DFT results

Ni4Au (space group R-3m), at 2 GPa | CHGNet 0.3.0 (machine-learned potential) (remark: without LO-TO splitting) | highest-frequency Γ mode without LO–TO splitting 281 cm^-1
RhBr₃ (space group C2/m, No. 12) | rVV10 | calculated band gap 0.97 eV
SrRhGa (space group P4/nmm, No. 129), (001)-plane biaxial strain: +1.5% | r²SCAN | out-of-plane strain normal to (001) -1.627 %
BeHgZnS₃ (space group Imm2, No. 44), (100)-plane biaxial strain: +0.75% | r²SCAN+D4 | lowest optical phonon frequency at Γ (imaginary shown as negative) 32.66 cm^-1 | average ε∞ 6.280 | directionally averaged long-wavelength refractive index 2.506
MgSiO₃ post-perovskite, under uniaxial strain of +2% in the [010] direction | rigid-ion Morse (force field) | volume per atom 8.8 Å3/atom [experimental value: unstrained MgSiO3 (Pbca): volume = 10.42 Å³/atom (diffraction)]
LiLa2NbO6 (space group P21/c), -0.5% biaxial strain in the (001) plane | r²SCAN | longest center-to-vertex distance in the Nb coordination polyhedron 1.994 angstrom | out-of-plane strain normal to (001) 0.454 %
Pd4Si (space group Cmmm) | GGA-PBEsol | compression modulus 188 GPa [experimental value: Pd4Si (amorphous): bulk modulus = 182 GPa (298 K, derived from measured elastic constants)]
Ti2NbSi3 (space group P-6m2) | HSE | calculated band gap 0.00 eV